crystal & symmetry & system & functional & remark & computed least direct gap [eV] & experiment \\
\hline
SrCrO4 & P21/c & on the r2SCAN structure & CAM-B3LYP & - & 7.50 & - \\
KSb & P2$_{1}$/c & - & r2SCAN-L & - & 0.87 & band gap 0.9 eV \\
SrHI$_{3}$O$_{9}$ & P2$_{1}$/c & on the r2SCAN structure & G₀W₀@PBE & - & 5.12 & - \\
LiGaS2 & Pna21 & on the r2SCAN structure & r2SCAN with spin-orbit coupling & - & 3.64 & optical gap 4.02 eV (at 80 K, from a Tauc plot of absorption, on a single crystal) \\
AgTaO3 & R3c & on the r2SCAN structure & B3LYP & - & 3.88 & - \\
zero-dimensional perovskite Cs$_{4}$PbBr$_{6}$ & - & on the r2SCAN+rVV10 structure & HSE06 & - & 4.72 & optical gap 3.9 eV (Pb2+ A-band transition energy) \\
Li$_{2}$ZnGe & F-43m & on the r2SCAN structure & HISS & - & 1.62 & - \\
defect chalcopyrite ZnGa$_{2}$S$_{4}$ & - & on the r2SCAN structure & B3LYP & - & 3.80 & - \\
Ba2BiInS5 & Cmc21 & on the r2SCAN+rVV10 structure & G₀W₀@r2SCAN & - & 3.05 & - \\
rock-salt LiCl & Fm-3m & - & r2SCAN+D4 & - & 7.37 & band gap 9.5 eV (approximate, exciton absorption not clearly separated, optical absorption) \\
AsI$_{3}$ & R-3 & - & HSE06 & - & 3.19 & - \\
LiYF4 & I41/a & on the r2SCAN structure & HISS & - & 11.52 & band gap 10.3 eV (scheelite, single crystal) \\
CuAl$_{2}$O$_{4}$ & Fd-3m & - & HSEsol & - & 2.71 & - \\
orthorhombic ZnSiN$_{2}$ & Pna2$_{1}$ & on the r2SCAN structure & r2SCAN0 & - & 6.23 & - \\
helvite (Be$_{3}$Mn$_{4}$Si$_{3}$O$_{12}$S) & - & - & GGA-PBEsol & - & 2.45 & - \\
MgGa$_{2}$S$_{4}$ & C2/c & - & B3LYP & - & 3.30 & - \\
C-type Y$_{2}$O$_{3}$ & - & on the r2SCAN structure & an optimally tuned hybrid with spin-orbit coupling & - & 6.56 & band gap 5.6 eV (approximate value) \\
Rb$_{4}$Ge(P$_{2}$Se$_{6}$)$_{2}$ & Pca2$_{1}$ & - & HSE06 & - & 2.51 & - \\
Rb(H$_{2}$SeO$_{3}$)(HSeO$_{3}$) & P2$_{1}$2$_{1}$2$_{1}$ & on the r2SCAN structure & DD-r2SCANH with spin-orbit coupling & - & 7.72 & optical gap 4.84 eV (single crystal, 293 K, optical absorption edge) \\
Cs2MgSn3Se8 & P212121 & on the r2SCAN+rVV10 structure & GLLB-SC & - & 2.56 & band gap 1.92 eV (orthorhombic) \\
NdScO3 & Pnma & - & HSE06+D3 & 4f levels left out & 6.23 & NdScO3 (Pnma): optical gap 5.52 eV (extrapolated as a direct edge, at an unstated temperature, by spectroscopic ellipsometry, on a film) \\
cubic CaZrO$_{3}$ & Pm-3m & - & HSE06 & - & 5.33 & - \\
montebrasite (LiAl(PO$_{4}$)(OH)) & - & - & BLYP & - & 5.75 & - \\
K3B6O10Cl & R3m & on the r2SCAN structure & G₀W₀@r2SCAN & - & 9.00 & - \\